Relaxed structures from a DFT study of interstitial Ag in LiNbO3 (R3c)

They can include metastable forms and reference structures, such as a clean host or a free molecule. Learned potentials proposed many of the starting structures, and made any amorphous part.

A periodic cell (AgLi38Nb38O114, charge +1), relaxed in r2SCAN:
191
Lattice="7.7065 10.3818 4.6279 12.8441 -1.4831 -4.6279 -5.1376 11.8649 -4.6279" pbc="T T T"
Li 7.709 10.379 -9.247
O 8.386 8.945 -7.675
O 6.116 10.483 -7.686
O 8.573 11.667 -7.696
Li 5.117 8.896 -6.934
Li 10.256 8.878 -6.935
Li 7.698 13.329 -6.934
Nb 10.252 5.923 -6.242
Nb 2.562 10.372 -6.16
Nb 7.69 10.373 -6.243
Nb 10.26 14.817 -6.218
O 12.131 2.999 -5.38
O 9.264 4.55 -5.373
O 11.932 5.723 -5.397
O 6.814 5.75 -5.358
O 4.456 7.471 -5.351
O 9.592 7.472 -5.356
O 6.712 9.007 -5.36
O 11.858 9.021 -5.352
O -0.894 10.19 -5.357
O 9.375 10.208 -5.375
O 7.012 11.913 -5.365
O 12.151 11.917 -5.363
O 9.274 13.436 -5.364
O 4.132 13.461 -5.364
O 6.81 14.643 -5.368
O 1.575 8.996 -5.328
O 4.25 10.203 -5.331
O 1.866 11.92 -5.332
O 11.938 14.651 -5.344
O 9.579 16.346 -5.319
O 11.893 17.934 -5.304
Li 10.241 2.943 -4.627
Li 2.572 7.401 -4.619
Li 7.707 7.406 -4.623
Li 12.801 7.381 -4.623
Li -0.012 11.857 -4.631
Li 5.133 11.867 -4.627
Li 10.269 11.86 -4.618
Li 7.696 16.304 -4.609
Li 12.842 16.311 -4.616
Nb 12.777 4.377 -3.962
Nb 10.263 -0.009 -3.921
Nb 7.71 4.446 -3.917
Nb -0.019 8.884 -3.912
Nb 5.153 8.887 -3.911
Nb 10.257 8.917 -3.933
Nb -2.595 13.335 -3.938
Nb 7.718 13.342 -3.934
Nb 2.561 13.364 -3.916
Nb 12.838 13.355 -3.916
Nb 10.276 17.796 -3.93
Nb 15.41 17.788 -3.92
O 5.836 1.533 -3.066
O 3.561 3.072 -3.058
O 11.113 4.23 -3.071
O 6.029 4.259 -3.065
O 13.269 6.006 -3.092
O 3.465 8.703 -3.051
O 0.677 10.43 -3.053
O 5.84 10.435 -3.056
O 16.039 10.444 -3.059
O 10.956 10.458 -3.067
O -1.585 11.946 -3.061
O 3.568 11.995 -3.07
O 0.871 13.183 -3.065
O 6.025 13.172 -3.058
O 1.042 16.41 -3.065
O 16.393 16.418 -3.052
O 8.597 17.617 -3.051
O 8.604 -0.196 -3.005
O 10.951 1.518 -3.046
O 8.684 3.07 -3.045
O 13.823 3.089 -3.03
O 3.246 5.982 -3.044
O 8.399 5.987 -3.047
O 0.982 7.519 -3.046
O 6.132 7.518 -3.036
O 11.242 7.594 -3.014
O -1.699 8.71 -3.048
O 8.58 8.725 -3.046
O 13.838 8.7 -3.026
O 8.695 11.984 -3.043
O 13.819 11.983 -3.039
O 11.158 13.175 -3.048
O 16.304 13.158 -3.048
O -1.903 14.799 -2.995
O 3.266 14.891 -3.039
O 8.386 14.879 -3.048
O 13.524 14.888 -3.041
O 6.128 16.43 -3.045
O 11.261 16.451 -3.036
O 3.463 17.627 -3.041
O 13.738 17.616 -3.042
O 10.933 19.332 -2.999
Ag 15.44 5.921 -2.86
Li 2.581 10.391 -2.457
Li 7.709 1.466 -2.305
Li -0.014 5.921 -2.321
Li 5.141 5.909 -2.33
Li 10.284 5.927 -2.31
Li 7.711 10.385 -2.301
Li 12.836 10.376 -2.34
Li -0.006 14.843 -2.323
Li 5.142 14.836 -2.306
Li 10.273 14.837 -2.304
Li 15.404 14.824 -2.305
Li 7.716 19.274 -2.31
Li 15.428 8.897 -1.654
Nb -0.072 11.879 -1.661
Nb -0.004 2.928 -1.626
Nb 5.148 2.94 -1.628
Nb 10.264 2.955 -1.604
Nb 2.569 7.382 -1.633
Nb 7.726 7.428 -1.619
Nb 12.83 7.421 -1.6
Nb 18.005 7.407 -1.601
Nb 5.173 11.898 -1.647
Nb 10.29 11.865 -1.613
Nb 15.409 11.88 -1.616
Nb 2.573 16.315 -1.601
Nb 7.709 16.315 -1.61
Nb 12.845 16.316 -1.6
Nb 5.139 20.743 -1.607
O 1.876 0.043 -0.753
O 4.484 4.505 -0.788
O 1.853 8.947 -0.764
O 4.152 10.493 -0.827
O 1.68 11.755 -0.812
O 4.135 1.597 -0.74
O 1.667 2.782 -0.722
O 6.821 2.782 -0.742
O 9.602 4.507 -0.728
O 1.571 6.045 -0.723
O 6.736 6.034 -0.741
O 11.868 6.058 -0.714
O 4.232 7.236 -0.718
O 9.388 7.233 -0.736
O 14.53 7.367 -0.689
O 7.025 8.95 -0.722
O 17.202 8.938 -0.725
O 12.142 8.971 -0.748
O 14.484 10.42 -0.746
O 9.299 10.499 -0.743
O 19.54 10.483 -0.744
O 6.821 11.683 -0.736
O 11.976 11.683 -0.747
O 17.081 11.672 -0.734
O 4.45 13.399 -0.737
O 9.594 13.402 -0.733
O 14.713 13.396 -0.733
O 6.713 14.946 -0.736
O 1.568 14.962 -0.725
O 11.845 14.952 -0.733
O 4.249 16.13 -0.732
O 9.379 16.129 -0.73
O 7.018 17.849 -0.731
O 1.879 17.864 -0.743
O 4.144 19.388 -0.733
O 1.692 20.609 -0.734
Li 2.606 4.43 -0.009
Li 7.737 4.432 0.002
Li 5.138 8.93 0.007
Li 10.277 8.895 0.008
Li 7.71 13.347 0.002
Li 2.564 13.393 0.005
Li 12.839 13.351 0.002
Li 5.134 17.788 0.007
Li 15.404 8.9 0.422
Nb 2.544 10.471 0.462
Nb 5.215 5.896 0.654
Nb 10.274 5.928 0.715
Nb 7.73 10.375 0.704
Nb 12.841 10.373 0.697
Nb 5.143 14.824 0.699
Nb 10.269 14.811 0.701
O 3.557 5.47 1.51
O 5.784 7.466 1.594
O 10.969 7.472 1.578
O 8.716 9.004 1.566
O 13.835 9.034 1.623
O 3.668 9.291 1.556
O 6.09 10.225 1.618
O 11.182 10.197 1.579
O 8.412 11.928 1.578
O 6.132 13.452 1.57
O 8.596 14.644 1.585
O 5.813 16.362 1.574
Li 7.706 7.418 2.321
Li 5.122 11.862 2.286
Li 10.287 11.853 2.321

A periodic cell (AgLi38Nb38O114, charge +3, atomic moments summing to 1.8 μB), relaxed in r2SCAN with forces of up to 0.11 eV/Å left:
191
Lattice="7.7065 10.3818 4.6279 12.8441 -1.4831 -4.6279 -5.1376 11.8649 -4.6279" pbc="T T T"
Li 7.724 10.385 -9.229
O 8.384 8.949 -7.679
O 6.132 10.496 -7.688
O 8.599 11.687 -7.688
Li 10.25 8.865 -6.968
Li 5.14 8.89 -6.935
Li 7.68 13.334 -6.926
Nb 7.678 10.37 -6.25
Nb 10.301 14.716 -6.272
Nb 10.269 5.916 -6.233
Nb 2.564 10.383 -6.162
O 12.144 2.999 -5.37
O 9.267 4.549 -5.371
O 6.822 5.742 -5.359
O 11.943 5.728 -5.373
O 4.464 7.47 -5.364
O 9.595 7.464 -5.357
O 6.72 9.007 -5.366
O 11.867 9.018 -5.361
O -0.891 10.195 -5.362
O 9.388 10.197 -5.371
O 7.032 11.915 -5.364
O 12.144 11.926 -5.369
O 9.294 13.442 -5.352
O 4.141 13.467 -5.354
O 6.821 14.632 -5.376
O 11.949 14.656 -5.361
O 9.599 16.365 -5.392
O 11.86 17.933 -5.395
O 1.578 9.001 -5.341
O 4.257 10.202 -5.345
O 1.872 11.925 -5.337
Li 12.83 7.366 -4.673
Li 10.237 2.949 -4.632
Li 2.574 7.402 -4.629
Li 7.705 7.396 -4.63
Li -0.003 11.865 -4.648
Li 5.135 11.859 -4.63
Li 10.272 11.856 -4.594
Li 7.696 16.294 -4.641
Li 12.857 16.311 -4.643
Nb 12.793 4.361 -3.976
Nb 10.243 8.942 -3.975
Nb -2.608 13.338 -3.98
Nb 10.272 0.008 -3.926
Nb 7.716 4.444 -3.913
Nb -0.012 8.877 -3.911
Nb 5.145 8.888 -3.912
Nb 7.699 13.345 -3.917
Nb 12.852 13.347 -3.916
Nb 2.563 13.366 -3.91
Nb 10.278 17.788 -3.87
Nb 15.414 17.772 -3.907
O 5.84 1.537 -3.055
O 10.955 1.531 -3.054
O 3.571 3.085 -3.057
O 6.034 4.265 -3.053
O 11.152 4.262 -3.053
O 3.252 5.988 -3.052
O 13.471 5.997 -3.119
O 0.983 7.517 -3.051
O 11.273 7.541 -3.065
O 3.463 8.707 -3.06
O 0.667 10.433 -3.054
O 5.832 10.436 -3.054
O 10.961 10.433 -3.057
O -1.593 11.978 -3.063
O 3.562 11.994 -3.058
O 13.834 11.974 -3.052
O 16.302 13.129 -3.05
O 0.876 13.183 -3.06
O -1.883 14.882 -3.051
O 8.394 14.895 -3.068
O 6.133 16.435 -3.054
O 8.592 17.632 -3.06
O 13.717 17.612 -3.069
O 8.615 -0.195 -3.017
O 8.706 3.073 -3.049
O 13.828 3.087 -3.04
O 8.395 5.986 -3.045
O 6.144 7.526 -3.043
O -1.694 8.701 -3.049
O 8.604 8.722 -3.044
O 13.811 8.71 -3.039
O 16.051 10.37 -3.039
O 8.702 11.987 -3.043
O 6.023 13.175 -3.046
O 11.165 13.163 -3.044
O 3.251 14.905 -3.038
O 13.526 14.885 -3.047
O 0.999 16.436 -3.047
O 11.254 16.424 -3.047
O 16.392 16.415 -3.041
O 3.459 17.623 -3.048
O 10.956 19.329 -3.021
Li 2.568 10.372 -2.472
Li 7.719 1.48 -2.308
Li -0.005 5.921 -2.341
Li 5.145 5.921 -2.35
Li 10.249 5.905 -2.325
Ag 15.417 5.946 -2.263
Li 7.704 10.395 -2.324
Li 12.847 10.395 -2.337
Li 0.029 14.831 -2.321
Li 5.131 14.842 -2.312
Li 10.27 14.82 -2.313
Li 15.415 14.817 -2.305
Li 7.705 19.289 -2.308
Nb 12.708 7.443 -1.672
Li 15.406 8.929 -1.679
Nb -0.094 11.887 -1.677
Nb -0.008 2.926 -1.638
Nb 5.149 2.967 -1.613
Nb 10.268 2.957 -1.598
Nb 2.577 7.372 -1.633
Nb 7.731 7.433 -1.624
Nb 5.156 11.883 -1.634
Nb 10.295 11.872 -1.616
Nb 15.41 11.879 -1.618
Nb 2.574 16.32 -1.601
Nb 7.699 16.306 -1.607
Nb 12.859 16.309 -1.596
Nb 5.151 20.739 -1.61
O 14.544 7.318 -0.786
O 1.857 8.946 -0.779
O 14.476 10.415 -0.754
O 4.15 10.483 -0.785
O 19.542 10.474 -0.755
O 1.671 11.755 -0.805
O 1.888 17.881 -0.752
O 1.889 0.061 -0.744
O 4.144 1.611 -0.742
O 1.668 2.792 -0.733
O 6.823 2.791 -0.737
O 4.467 4.515 -0.747
O 9.606 4.513 -0.733
O 1.578 6.044 -0.733
O 6.731 6.049 -0.733
O 11.873 6.047 -0.735
O 4.236 7.246 -0.727
O 9.4 7.236 -0.747
O 7.022 8.948 -0.727
O 17.192 8.935 -0.741
O 12.144 8.957 -0.737
O 9.287 10.498 -0.732
O 6.813 11.684 -0.737
O 11.974 11.67 -0.747
O 17.087 11.665 -0.746
O 4.449 13.393 -0.731
O 9.596 13.394 -0.729
O 14.715 13.382 -0.723
O 6.705 14.943 -0.738
O 1.561 14.968 -0.73
O 11.848 14.953 -0.737
O 4.243 16.133 -0.722
O 9.376 16.127 -0.74
O 7.021 17.849 -0.74
O 4.137 19.404 -0.73
O 1.682 20.622 -0.72
Li 7.736 4.431 -0.003
Li 2.591 4.464 -0.029
Li 5.116 8.906 -0.025
Li 10.272 8.897 0.029
Li 2.569 13.407 -0.007
Li 7.705 13.35 -0.006
Li 12.834 13.358 0.006
Li 5.141 17.794 0.005
Li 15.43 8.911 0.403
Nb 2.494 10.471 0.436
Nb 5.221 5.928 0.647
Nb 10.269 5.924 0.711
Nb 7.75 10.374 0.667
Nb 12.857 10.39 0.71
Nb 5.142 14.824 0.697
Nb 10.272 14.817 0.699
O 3.474 5.695 1.516
O 3.56 9.125 1.549
O 5.791 7.479 1.589
O 10.957 7.48 1.575
O 8.696 9.017 1.576
O 13.855 9.021 1.595
O 6.029 10.216 1.575
O 11.189 10.197 1.578
O 8.398 11.913 1.58
O 6.137 13.457 1.571
O 8.599 14.638 1.582
O 5.811 16.356 1.582
Li 7.724 7.399 2.325
Li 5.114 11.903 2.27
Li 10.301 11.859 2.297
Nb 5.233 8.984 2.97

A periodic cell (AgLi38Nb38O114, charge -1), relaxed in r2SCAN:
191
Lattice="7.7065 10.3818 4.6279 12.8441 -1.4831 -4.6279 -5.1376 11.8649 -4.6279" pbc="T T T"
O 8.392 8.957 -7.677
O 6.122 10.475 -7.69
O 8.574 11.676 -7.7
Li 5.13 8.897 -6.937
Li 10.254 8.887 -6.937
Li 7.704 13.332 -6.931
Nb 10.247 5.92 -6.256
Nb 7.7 10.389 -6.252
Nb 2.568 10.376 -6.167
Nb 10.269 14.835 -6.227
O 12.116 2.988 -5.381
O 9.267 4.558 -5.376
O 11.917 5.729 -5.403
O 6.816 5.76 -5.368
O 4.45 7.473 -5.351
O 9.591 7.484 -5.369
O 6.719 9.016 -5.364
O -0.887 10.204 -5.354
O 9.382 10.223 -5.387
O 7.015 11.922 -5.367
O 12.145 11.942 -5.372
O 9.286 13.438 -5.371
O 4.13 13.475 -5.375
O 6.823 14.655 -5.372
O 11.943 14.664 -5.354
O 1.585 9 -5.322
O 11.867 9.028 -5.348
O 4.26 10.217 -5.334
O 1.864 11.919 -5.338
O 9.576 16.353 -5.317
O 11.897 17.928 -5.302
Li 10.245 2.957 -4.611
Li 2.573 7.395 -4.626
Li 7.711 7.401 -4.63
Li 12.795 7.358 -4.631
Li -0.008 11.871 -4.632
Li 5.136 11.888 -4.642
Li 10.273 11.868 -4.621
Li 7.7 16.329 -4.621
Li 12.849 16.311 -4.606
Nb 12.812 4.347 -4.005
Nb -2.59 13.351 -3.95
Nb 10.275 -0.011 -3.929
Nb 7.694 4.418 -3.944
Nb -0.018 8.892 -3.913
Nb 5.164 8.884 -3.937
Nb 10.259 8.914 -3.942
Nb 2.583 13.375 -3.932
Nb 7.732 13.361 -3.943
Nb 12.841 13.351 -3.926
Nb 10.281 17.807 -3.938
Nb 15.408 17.812 -3.937
O 5.825 1.53 -3.06
O 3.565 3.054 -3.066
O 8.677 3.064 -3.053
O 11.097 4.217 -3.074
O 6.021 4.266 -3.059
O 8.386 5.983 -3.057
O 13.205 5.998 -3.056
O -1.699 8.729 -3.056
O 3.467 8.717 -3.05
O 8.57 8.737 -3.059
O 10.954 10.465 -3.079
O -1.589 11.957 -3.061
O 3.573 11.999 -3.071
O 8.692 11.987 -3.052
O 0.883 13.182 -3.071
O 6.037 13.197 -3.065
O 1.046 16.409 -3.072
O 16.386 16.431 -3.063
O 8.609 -0.197 -3.009
O 10.961 1.503 -3.034
O 13.832 3.074 -3.03
O 3.231 5.936 -2.995
O 0.977 7.524 -3.046
O 6.125 7.517 -3.041
O 11.215 7.608 -3
O 13.822 8.709 -2.981
O 0.683 10.433 -3.045
O 5.824 10.441 -3.036
O 16.011 10.455 -3.004
O 13.799 11.996 -3.026
O 11.154 13.188 -3.049
O 16.305 13.183 -3.048
O -1.896 14.812 -3.005
O 3.274 14.895 -3.038
O 8.405 14.894 -3.05
O 13.514 14.9 -3.048
O 6.135 16.43 -3.038
O 11.263 16.452 -3.038
O 3.469 17.63 -3.043
O 8.604 17.627 -3.044
O 13.739 17.63 -3.045
O 10.947 19.332 -2.994
Ag 15.393 5.94 -2.906
Li 2.592 10.39 -2.481
Li 7.711 1.466 -2.319
Li -0.016 5.926 -2.332
Li 5.147 5.9 -2.326
Li 10.301 5.914 -2.344
Li 7.713 10.388 -2.307
Li 12.836 10.369 -2.333
Li 0.008 14.845 -2.31
Li 5.146 14.848 -2.308
Li 10.279 14.844 -2.302
Li 15.396 14.829 -2.304
Li 7.707 19.276 -2.317
Nb -0.005 2.925 -1.652
Nb 2.607 7.389 -1.681
Li 15.421 8.955 -1.693
Nb -0.066 11.893 -1.667
Nb 5.196 11.903 -1.662
Nb 5.147 2.931 -1.645
Nb 10.286 2.988 -1.63
Nb 7.739 7.418 -1.643
Nb 12.871 7.433 -1.629
Nb 17.987 7.403 -1.619
Nb 10.295 11.866 -1.627
Nb 15.447 11.859 -1.645
Nb 2.58 16.336 -1.614
Nb 7.714 16.321 -1.615
Nb 12.849 16.318 -1.617
Nb 5.15 20.758 -1.616
O 1.869 0.049 -0.754
O 4.48 4.501 -0.785
O 4.178 10.535 -0.777
O 1.672 11.777 -0.79
O 4.129 1.596 -0.737
O 1.662 2.794 -0.725
O 6.819 2.787 -0.745
O 9.596 4.511 -0.718
O 6.745 6.039 -0.741
O 1.542 6.094 -0.676
O 11.865 6.083 -0.675
O 4.254 7.241 -0.724
O 9.384 7.243 -0.734
O 14.553 7.368 -0.676
O 1.851 8.942 -0.731
O 7.028 8.943 -0.731
O 17.201 8.94 -0.721
O 12.133 8.977 -0.738
O 14.482 10.444 -0.701
O 9.306 10.492 -0.75
O 19.543 10.474 -0.746
O 6.846 11.689 -0.748
O 11.969 11.69 -0.744
O 17.099 11.689 -0.724
O 4.459 13.416 -0.738
O 9.574 13.389 -0.736
O 14.714 13.408 -0.736
O 1.575 14.975 -0.727
O 6.725 14.95 -0.737
O 11.846 14.964 -0.724
O 4.256 16.144 -0.739
O 9.384 16.132 -0.73
O 1.873 17.87 -0.745
O 7.024 17.86 -0.733
O 4.147 19.398 -0.736
O 1.691 20.61 -0.741
Li 2.608 4.449 -0.016
Li 7.742 4.439 0.004
Li 5.146 8.938 0.011
Li 10.29 8.897 0.005
Li 7.709 13.346 0
Li 12.853 13.342 -0.006
Li 2.587 13.388 0
Li 5.134 17.8 0.001
Li 15.419 8.891 0.407
Nb 2.526 10.43 0.412
Nb 5.218 5.894 0.635
Nb 10.302 5.93 0.694
Nb 7.734 10.364 0.684
Nb 12.848 10.352 0.676
Nb 5.14 14.828 0.683
Nb 10.268 14.793 0.681
O 3.559 5.502 1.52
O 5.781 7.463 1.59
O 10.965 7.476 1.595
O 8.721 9.003 1.561
O 13.839 9.024 1.626
O 3.68 9.289 1.565
O 6.101 10.224 1.611
O 11.18 10.199 1.588
O 8.414 11.919 1.573
O 6.123 13.451 1.564
O 8.584 14.644 1.584
O 5.814 16.379 1.561
Li 7.711 7.421 2.313
Li 5.107 11.85 2.265
Li 10.289 11.848 2.312
Li 7.707 10.379 4.627

A periodic cell (AgLi38Nb38O114, atomic moments summing to 0.9 μB), relaxed in r2SCAN:
191
Lattice="7.7065 10.3818 4.6279 12.8441 -1.4831 -4.6279 -5.1376 11.8649 -4.6279" pbc="T T T"
O 8.39 8.948 -7.68
O 6.12 10.478 -7.69
O 8.57 11.668 -7.706
Li 5.125 8.891 -6.939
Li 10.254 8.884 -6.943
Li 7.704 13.329 -6.936
Nb 10.244 5.926 -6.256
Nb 7.692 10.376 -6.251
Nb 2.565 10.369 -6.167
Nb 10.267 14.829 -6.228
O 12.122 2.99 -5.386
O 9.263 4.557 -5.382
O 11.918 5.725 -5.41
O 6.81 5.757 -5.369
O 4.452 7.472 -5.36
O 9.59 7.482 -5.368
O 6.713 9.005 -5.369
O -0.887 10.198 -5.365
O 9.379 10.215 -5.388
O 7.016 11.917 -5.374
O 12.145 11.941 -5.372
O 9.281 13.441 -5.372
O 4.133 13.468 -5.374
O 6.817 14.648 -5.376
O 11.942 14.664 -5.357
O 1.577 8.994 -5.335
O 11.865 9.024 -5.35
O 4.257 10.21 -5.339
O 1.867 11.918 -5.341
O 9.577 16.352 -5.326
O 11.895 17.926 -5.3
Li 10.243 2.954 -4.622
Li 2.573 7.398 -4.633
Li 7.707 7.4 -4.634
Li 12.79 7.362 -4.631
Li -0.009 11.862 -4.637
Li 5.134 11.876 -4.637
Li 10.27 11.866 -4.629
Li 7.697 16.313 -4.622
Li 12.851 16.308 -4.609
Nb 12.797 4.369 -3.987
Nb 10.264 -0.014 -3.927
Nb 7.7 4.423 -3.94
Nb -0.02 8.889 -3.915
Nb 5.155 8.887 -3.921
Nb 10.259 8.917 -3.942
Nb -2.594 13.341 -3.947
Nb 7.727 13.347 -3.941
Nb 2.569 13.365 -3.923
Nb 12.836 13.351 -3.925
Nb 10.278 17.796 -3.939
Nb 15.402 17.802 -3.937
O 5.839 1.531 -3.07
O 3.562 3.056 -3.068
O 8.681 3.064 -3.053
O 11.108 4.213 -3.089
O 6.023 4.258 -3.074
O 8.386 5.983 -3.063
O 13.245 6.004 -3.094
O -1.702 8.724 -3.059
O 3.463 8.705 -3.056
O 8.574 8.73 -3.059
O 5.84 10.436 -3.057
O 10.957 10.467 -3.084
O -1.588 11.951 -3.069
O 3.57 11.991 -3.076
O 8.694 11.983 -3.054
O 0.875 13.185 -3.07
O 6.029 13.181 -3.07
O 11.153 13.186 -3.054
O 16.305 13.177 -3.058
O 8.395 14.885 -3.057
O 13.516 14.9 -3.057
O 1.053 16.41 -3.079
O 6.138 16.428 -3.057
O 16.388 16.427 -3.067
O 8.6 17.62 -3.051
O 13.733 17.623 -3.051
O 8.605 -0.196 -3.01
O 10.959 1.505 -3.039
O 13.826 3.089 -3.033
O 3.256 5.95 -3.033
O 0.981 7.526 -3.048
O 6.127 7.516 -3.043
O 11.227 7.603 -3.01
O 13.822 8.704 -2.999
O 0.682 10.428 -3.048
O 16.03 10.457 -3.016
O 13.805 11.995 -3.036
O -1.906 14.806 -3.005
O 3.275 14.891 -3.047
O 11.255 16.448 -3.04
O 3.477 17.631 -3.048
O 10.938 19.33 -3.002
Ag 15.421 5.942 -2.892
Li 2.584 10.39 -2.463
Li 7.715 1.47 -2.312
Li -0.019 5.927 -2.336
Li 5.151 5.898 -2.337
Li 10.292 5.915 -2.336
Li 7.713 10.387 -2.311
Li 12.837 10.372 -2.342
Li 0.001 14.848 -2.314
Li 5.147 14.843 -2.318
Li 10.273 14.837 -2.308
Li 15.396 14.825 -2.312
Li 7.711 19.275 -2.314
Nb 2.584 7.377 -1.66
Li 15.436 8.94 -1.691
Nb -0.068 11.887 -1.664
Nb 5.179 11.896 -1.651
Nb -0.008 2.922 -1.641
Nb 5.147 2.937 -1.636
Nb 10.276 2.965 -1.619
Nb 7.736 7.421 -1.639
Nb 12.85 7.435 -1.611
Nb 17.984 7.4 -1.618
Nb 10.294 11.863 -1.622
Nb 15.437 11.854 -1.641
Nb 2.574 16.32 -1.613
Nb 7.712 16.316 -1.616
Nb 12.844 16.313 -1.61
Nb 5.145 20.748 -1.615
O 1.872 0.042 -0.761
O 4.481 4.503 -0.795
O 4.17 10.502 -0.806
O 9.309 10.492 -0.756
O 6.838 11.684 -0.751
O 11.975 11.686 -0.753
O 1.673 11.768 -0.802
O 1.877 17.865 -0.753
O 4.131 1.596 -0.746
O 1.663 2.786 -0.73
O 6.821 2.782 -0.749
O 9.604 4.508 -0.736
O 1.54 6.042 -0.729
O 6.743 6.037 -0.748
O 11.871 6.063 -0.714
O 4.245 7.237 -0.723
O 9.392 7.233 -0.746
O 14.543 7.369 -0.687
O 1.862 8.915 -0.716
O 7.033 8.941 -0.728
O 17.209 8.942 -0.712
O 12.135 8.972 -0.747
O 14.482 10.429 -0.729
O 19.546 10.48 -0.745
O 17.094 11.689 -0.725
O 4.456 13.402 -0.742
O 9.583 13.394 -0.743
O 14.722 13.403 -0.746
O 6.717 14.946 -0.747
O 11.844 14.949 -0.742
O 1.574 14.968 -0.729
O 4.256 16.134 -0.745
O 9.383 16.127 -0.737
O 7.021 17.851 -0.738
O 4.15 19.392 -0.742
O 1.692 20.607 -0.742
Li 2.605 4.437 -0.02
Li 7.743 4.434 -0.005
Li 5.146 8.928 0.013
Li 10.286 8.894 0
Li 7.708 13.346 -0.008
Li 12.856 13.346 -0.015
Li 2.573 13.389 0.01
Li 5.132 17.793 -0.004
Li 2.57 22.237 -0.002
Li 15.414 8.891 0.406
Nb 2.523 10.441 0.425
Nb 5.218 5.901 0.638
Nb 10.291 5.929 0.7
Nb 7.733 10.368 0.689
Nb 12.849 10.37 0.691
Nb 5.141 14.83 0.69
Nb 10.267 14.801 0.693
O 3.56 5.49 1.508
O 5.791 7.46 1.589
O 10.977 7.472 1.575
O 8.728 9 1.552
O 13.838 9.028 1.618
O 3.7 9.296 1.57
O 6.112 10.228 1.621
O 11.184 10.202 1.576
O 8.418 11.927 1.568
O 6.128 13.453 1.562
O 8.592 14.647 1.577
O 5.816 16.374 1.558
Li 7.715 7.42 2.314
Li 10.289 11.848 2.312
Li 5.112 11.858 2.27
